* SrSnSe2 [P2_1/m]: vdW-DF-cx formation energy -1.29 eV atom⁻¹
* CrO2 [Pnma]: r²SCAN+U crystallographic density Dx 4.47 g/cc, ΔE vs. competing phases 76 meV atom⁻¹, density of states at the Fermi energy 0.14 per eV per atom; vs lab value: CrO2 (rutile, P42/mnm): density = 4.89 g/cm³ (X-ray density)
* Fe5O6 [C2/m]: r²SCAN+U volume per atom 10.7 Å3/atom
* PbSeO4 [I41/a]: DFT-HSE06 calculated Eg^dir 4.67 eV; vs lab value: PbSeO4 (P21/c): band gap = 4.3 eV (powder, diffuse reflectance)
* NaLiS [Pnma]: r²SCAN+rVV10 volume per atom 16.8 Å3/atom
* Y6FeBi2 [P-62m]: r²SCAN+rVV10 magnetization M 0.03 μ_B/atom
* LuCo2 [P6_3/mmc]: DFT-r2SCAN maximum local moment m_max 1.68 Bohr magnetons, volume magnetization μ0M 0.68 T, Fermi-level spin polarization magnitude 44 %, energy by which FM order is favored over the best competing order 59 meV per magnetic atom
* Cu7O8 [Immm]: DFT-r2SCAN crystallographic density Dx 5.21 g/cc, cohesive energy 3.99 eV atom⁻¹, density of states at the Fermi energy 0.301 per eV per atom
* La3Re2N7 [Cmmm]: DFT-r2SCAN crystallographic density Dx 8.76 g/cc, ΔE vs. competing phases 201 meV atom⁻¹, cohesive energy 5.92 eV atom⁻¹, density of states at the Fermi energy 0.18 per eV per atom
* VO [P3m1]: r²SCAN+U crystallographic density Dx 5.42 g/cc, ΔE vs. competing phases 101 meV atom⁻¹; vs lab value: VO (Fm-3m): density = 5.758 g/cm³
* KCaP [P-6m2], no spin: DFT-r2SCAN volume per atom 34.3 Å3/atom
* GeSi2O6 [I-42m]: DFT-r2SCAN volume per atom 18.9 Å3/atom
* CeTa4B5 [Cmcm]: DFT-PBE maximum local moment m_max 0.32 Bohr magnetons, volume magnetization μ0M 0.00 T, Fermi-level spin polarization magnitude 0.0 %, energy by which FM order is favored over the best competing order -4 meV per magnetic atom
* Ag2AuIn5Bi [P3m1]: DFT-r2SCAN magnetization M 0.00 μ_B/atom
* La2FeGaO6 [P21/c]: r²SCAN+U calculated Eg^dir 2.41 eV
* Cs2TiVCl6 [P-3m1]: r²SCAN+U+rVV10 maximum local moment m_max 2.46 Bohr magnetons, volume magnetization μ0M 0.00 T, energy by which FM order is favored over the best competing order -1 meV per magnetic atom